Formula  Symmetry  System  measured  Functional  Remark  Result
In1 Na1 Se2  #166  -1.2% biaxial strain in the (0001) plane  unstrained In1 Na1 Se2 (R-3m): volume = 23.79 Å³/atom (diffraction)  GGA-PBEsol  -  volume 23.3 A^3/atom
Nb₂AlC MAX phase  #194  -  -  GGA-PBEsol  -  volume 14.3 A^3/atom
gamma-titanium aluminide  #123  at 6 GPa  -  PET-OMAD-S (machine-learned potential)  -  volume 15.0 A^3/atom
Ag1 Rh3  #123  -  -  GGA-PBEsol  -  electrical resistivity at 300 K 7.1 uOhm cm
zinc-blende ZnTe  -  -1.5% biaxial strain in the (110) plane  unstrained ZnTe (F-43m): volume = 28.22 Å³/atom (diffraction)  PBEsol+D3(BJ)  -  volume 26.3 A^3/atom
zinc-blende gallium phosphide  -  -  C44 = 70.3 GPa (quoted from Yogurtcu et al. 1981), Poisson's ratio = 0.31 (single crystal), Knoop hardness = 950 kgf/mm², or 9.32 GPa (zinc-blende), longitudinal speed of sound = 6.32 km/s (298 K), transverse speed of sound = 3.75 km/s, Debye temperature = 450 K (zincblende, 0 K)  GGA-PBEsol  -  C44 67.30 GPa; Poisson's ratio (Voigt–Reuss–Hill average) 0.241; empirical-model Hv 8.004 GPa; polycrystalline longitudinal sound velocity 6.115 km s⁻¹; transverse sound velocity v_t of the polycrystalline aggregate 3.571 km s⁻¹; Debye temperature from elastic constants 433.6 K
Cd1 Pb2 Te3  #164  -  -  WC  without LO-TO splitting  maximum zone-center phonon frequency (no LO-TO splitting) 120 cm⁻¹
rock-salt thallium iodide  -  -  TlI (Cmcm): bulk modulus = 17.1 GPa  PET-OMAD-S (machine-learned potential)  -  bulk elastic modulus 17 GPa
rock-salt ZnO  Fm-3m  -  bulk modulus = 202.5 GPa (powder, 300 K, high-pressure X-ray diffraction)  GGA-PBEsol  -  bulk elastic modulus 189 GPa
TiMoC  I-4m2  -  -  r²SCAN  -  lowest ω_opt(Γ) (< 0 if imaginary) 154.3 cm⁻¹
Al2 Ga1 N4 Sc1  #111  -  -  GGA-PBEsol  -  Debye temperature from elastic constants 643.1 K
zinc-blende GaAs  F-43m  at 6 GPa  GaAs (cubic, F-43m) at ambient pressure: band gap = 1.4 eV (298 K)  GW (G0W0@PBE)  -  computed smallest valence-to-conduction band gap at the same k-point 1.647 eV
Mo1 Ru1 Ti2  #123  -  -  GGA-PBEsol  -  computed E_gap 0.00 eV
Ag  Fm-3m  -2% biaxial strain in the (001) plane  unstrained Ag (Fm-3m): volume = 16.87 Å³/atom (diffraction)  WC  -  volume 16.8 A^3/atom
fluorite-type strontium chloride  #225  -4.5% uniaxial strain along [111], other dimensions held  unstrained SrCl2 (Fm-3m): band gap = 7.5 eV (Cl K and L2)  PBE+D3  -  computed smallest valence-to-conduction band gap at the same k-point 5.492 eV
Sc1 V1  #221  -  -  GGA-PBEsol  not the ground state  volume 18.7 A^3/atom
beta-brass (CuZn)  #221  -  -  GGA-PBEsol  -  DOS within ~0.2 eV of E_F 0.245 states/eV per atom; ⟨v_F⟩ 13.48 10⁵ m/s; free-carrier plasma energy averaged over all directions 9.748 eV; direction-averaged ρλ 7.033 10⁻¹⁶ Ω m²
boron nitride (BN)  #216  -0.5% biaxial strain in the (111) plane  unstrained BN (F-43m): volume = 5.91 Å³/atom (diffraction)  GGA-PBEsol  -  volume 5.8 A^3/atom
Rb1 S2 Y1  #166  -0.8% biaxial strain in the (0001) plane  unstrained Rb1 S2 Y1 (R-3m): a = 4.044 Å (X-ray diffraction)  GGA-PBEsol  -  lattice constant a 3.986 Å; unit cell dimension c 22.78 Å; theoretical density 3.790 g/cm^3; mean NN distance 2.868 Å; shortest S–neighbor distance in the first coordination shell 2.735 Å; longest S–X distance (X = first-shell neighbor) 2.735 Å
chalcopyrite silver aluminum sulfide  -  -  -  GGA-PBEsol  -  formation energy per atom -0.76 eV atom⁻¹
Mg1 Pb3 S4  #221  -  -  GGA-PBE  doubtful: it includes the strain energy of another functional's geometry  mixing energy relative to PbS and MgS in the Fm3̄m structure 114.5 meV/atom
fcc Ca  Fm-3m  -  -  r²SCAN  -  DOS within ~0.2 eV of E_F 1.176 states/eV per atom; ⟨v_F⟩ 4.596 10⁵ m/s; free-carrier plasma energy averaged over all directions 4.624 eV; direction-averaged ρλ 12.81 10⁻¹⁶ Ω m²
CaGaSiH  P3m1  -  a = 4.091, c = 4.763 Å (diffraction)  GGA-PBEsol  -  theoretical density 3.507 g/cm^3; mean NN distance 2.066 Å; lattice constant a 4.054 Å; unit cell dimension c 4.621 Å; ⟨d_NN⟩ (Ca site, 3-fold coordination) 2.358 Å
δ′-niobium nitride  #194  +2% biaxial strain in the (0001) plane, other dimensions held  unstrained NbN (fcc, Fm-3m): resistivity = 78 μΩ cm  r²SCAN  -  electrical resistivity at 300 K 20.5 uOhm cm
Mg1 O2 Zn1  #156  +0.75% biaxial strain in the (0001) plane  -  rigid-ion Morse (force field)  -  volume 11.9 A^3/atom
NiPtCu2  I4/mmm  -  -  optB88-vdW  -  ⟨v_F⟩ 3.137 10⁵ m/s
wurtzite AlN  P63mc  at 8 GPa  AlN (2H, P63mc) at ambient pressure: band gap = 6.05 eV (direct)  GW (G0W0@PBE)  -  computed smallest valence-to-conduction band gap at the same k-point 6.170 eV
D022 VAl3  I4/mmm  -  -  GGA-PBEsol  without LO-TO splitting  maximum zone-center phonon frequency (no LO-TO splitting) 392 cm⁻¹
Mg1 O3 Zn2  #156  +0.5% uniaxial strain along [0001]  -  GGA-PBEsol  -  lattice constant a 3.222 Å; unit cell dimension c 7.897 Å; theoretical density 4.750 g/cm^3; mean NN distance 1.970 Å; shortest Mg–neighbor distance in the first coordination shell 1.963 Å; longest Mg–X distance (X = first-shell neighbor) 1.979 Å
magnesium aluminate spinel  -  -2% uniaxial strain along [001]  unstrained MgAl2O4 (cubic spinel, Fd-3m): highest zone-centre phonon = 768 cm⁻¹ (single crystal, confocal Raman)  GGA-PBEsol  without LO-TO splitting  maximum zone-center phonon frequency (no LO-TO splitting) 751 cm⁻¹
zinc germanium nitride (ZnGeN₂)  #166  -1.2% biaxial strain in the (0001) plane  unstrained ZnGeN2 (Pna21): volume = 11.40 Å³/atom (diffraction)  GGA-PBEsol  -  volume 9.3 A^3/atom
Al1 C1 Ta3  #221  -  -  GGA-PBEsol  -  lowest ω_opt(Γ) (< 0 if imaginary) 132.7 cm⁻¹